Simulation summary

[PET-OMAD-S+D3(BJ) (machine-learned potential)] TlGaSeTe [R3m]: arithmetic mean of the Voigt and Reuss shear moduli = 16.40 GPa, Young's modulus E in the Hill approximation = 42.36 GPa, single-crystal elastic constant C11 = 59.19 GPa, single-crystal elastic constant C12 = 23.32 GPa, single-crystal elastic constant C13 = 20.35 GPa, single-crystal elastic constant C33 = 57.82 GPa
[PET-OMat-S (machine-learned potential)] Sc₄Fe₃Pd [Cmmm] (remark: doubtful: it relaxed to a cell whose proportions differ from the given one's by over 8%): arithmetic mean of the Voigt and Reuss shear moduli = 40.78 GPa, Young's modulus E in the Hill approximation = 107.2 GPa, ν_H = 0.314, polycrystalline P-wave velocity = 5.040 km/s, polycrystalline transverse sound velocity = 2.625 km/s, Θ_D (elastic) = 347.7 K
[PET-OMAD-S (machine-learned potential)] YZnGa [P6̄m2]: arithmetic mean of the Voigt and Reuss shear moduli = 50.62 GPa, Young's modulus E in the Hill approximation = 123.5 GPa, energy per atom referenced to the P63/mmc structure = 8.75 meV atom⁻¹, ν_H = 0.220, polycrystalline P-wave velocity = 4.702 km/s, polycrystalline transverse sound velocity = 2.819 km/s
[DFT (LDA)] AlPSnS [P3m1]: arithmetic mean of the Voigt and Reuss shear moduli = 23.59 GPa, Young's modulus E in the Hill approximation = 58.38 GPa, single-crystal elastic constant C11 = 112.5 GPa, single-crystal elastic constant C12 = 28.66 GPa, single-crystal elastic constant C13 = 22.55 GPa
[SG4] Ir7Pb [Fm-3m]: arithmetic mean of the Voigt and Reuss shear moduli = 178.7 GPa, Young's modulus E in the Hill approximation = 454.2 GPa, single-crystal elastic constant C11 = 511.0 GPa, single-crystal elastic constant C12 = 239.8 GPa, single-crystal elastic constant C44 = 215.0 GPa, ν_H = 0.271
[DFT-r2SCAN] Lu2Si2O7 [C2/m]: arithmetic mean of the Voigt and Reuss shear moduli = 67.88 GPa, Young's modulus E in the Hill approximation = 178.2 GPa, ν_H = 0.312, polycrystalline P-wave velocity = 6.336 km/s, polycrystalline transverse sound velocity = 3.308 km/s [measured: Young's modulus = 198 GPa (beta (type C), ceramic, 300 K, nanoindentation)]
[PET-OMat-S (machine-learned potential)] MnAg₅ [Amm2] (remark: not the ground state): arithmetic mean of the Voigt and Reuss shear moduli = 28.05 GPa, Young's modulus E in the Hill approximation = 75.86 GPa, ν_H = 0.352, polycrystalline P-wave velocity = 3.612 km/s, polycrystalline transverse sound velocity = 1.726 km/s, Θ_D (elastic) = 222.7 K
[MACE-MPA-0 (machine-learned potential)] Rb2NaTa3O9 [P-3m1], on the lattice of K2NaTa3O9: arithmetic mean of the Voigt and Reuss shear moduli = 118.3 GPa, Young's modulus E in the Hill approximation = 295.8 GPa, single-crystal elastic constant C11 = 350.4 GPa, single-crystal elastic constant C12 = 111.6 GPa, single-crystal elastic constant C13 = 131.4 GPa, single-crystal elastic constant C33 = 325.8 GPa
[GFN1-xTB (tight binding)] Pb3CdSe4 [R-3m]: arithmetic mean of the Voigt and Reuss shear moduli = 25.24 GPa, Young's modulus E in the Hill approximation = 67.92 GPa, single-crystal elastic constant C11 = 107.4 GPa, single-crystal elastic constant C12 = 52.49 GPa, single-crystal elastic constant C13 = 61.36 GPa, single-crystal elastic constant C33 = 95.51 GPa
[MACE-MPA-0 (machine-learned potential)] La2PdZnAs2O2 [P-4m2]: arithmetic mean of the Voigt and Reuss shear moduli = 32.59 GPa, Young's modulus E in the Hill approximation = 86.66 GPa, single-crystal elastic constant C11 = 150.2 GPa, single-crystal elastic constant C12 = 69.90 GPa, single-crystal elastic constant C13 = 64.76 GPa, single-crystal elastic constant C33 = 91.68 GPa
[MACE-MPA-0 (machine-learned potential)] Co₂Pd₂GaSb [P6̄m2]: arithmetic mean of the Voigt and Reuss shear moduli = 41.14 GPa, Young's modulus E in the Hill approximation = 113.2 GPa, single-crystal elastic constant C11 = 233.1 GPa, single-crystal elastic constant C12 = 141.3 GPa, single-crystal elastic constant C13 = 102.3 GPa, single-crystal elastic constant C33 = 220.5 GPa
[PET-OMat-S+D3(BJ) (machine-learned potential)] Sc5YN6 [P4/mmm]: arithmetic mean of the Voigt and Reuss shear moduli = 151.3 GPa, Young's modulus E in the Hill approximation = 359.5 GPa, single-crystal elastic constant C11 = 395.2 GPa, single-crystal elastic constant C12 = 89.69 GPa, single-crystal elastic constant C13 = 90.59 GPa, single-crystal elastic constant C33 = 398.6 GPa
[SevenNet-0 (machine-learned potential)] YIrAl6 [P4/mmm]: arithmetic mean of the Voigt and Reuss shear moduli = 22.14 GPa, Young's modulus E in the Hill approximation = 61.57 GPa, single-crystal elastic constant C11 = 127.5 GPa, single-crystal elastic constant C12 = 68.62 GPa, single-crystal elastic constant C13 = 82.85 GPa, single-crystal elastic constant C33 = 122.3 GPa
[PET-OMAD-S (machine-learned potential)] MgCd2Hg2Se5 [I-4m2]: arithmetic mean of the Voigt and Reuss shear moduli = 13.45 GPa, Young's modulus E in the Hill approximation = 36.98 GPa, single-crystal elastic constant C11 = 71.87 GPa, single-crystal elastic constant C12 = 32.02 GPa, single-crystal elastic constant C13 = 44.11 GPa, single-crystal elastic constant C33 = 57.54 GPa
[DFT-r2SCAN] Sr₂PdPt₅Al₄ [Cmmm]: arithmetic mean of the Voigt and Reuss shear moduli = 67.12 GPa, Young's modulus E in the Hill approximation = 172.5 GPa, ν_H = 0.285, polycrystalline P-wave velocity = 4.644 km/s, polycrystalline transverse sound velocity = 2.548 km/s, Θ_D (elastic) = 321.1 K
[PET-MAD-S 1.6 (machine-learned potential)] Ra₂SrAl₂As₄ [C2/m]: arithmetic mean of the Voigt and Reuss shear moduli = 20.48 GPa, Young's modulus E in the Hill approximation = 51.80 GPa, ν_H = 0.265, polycrystalline P-wave velocity = 3.412 km/s, polycrystalline transverse sound velocity = 1.930 km/s, Θ_D (elastic) = 205.7 K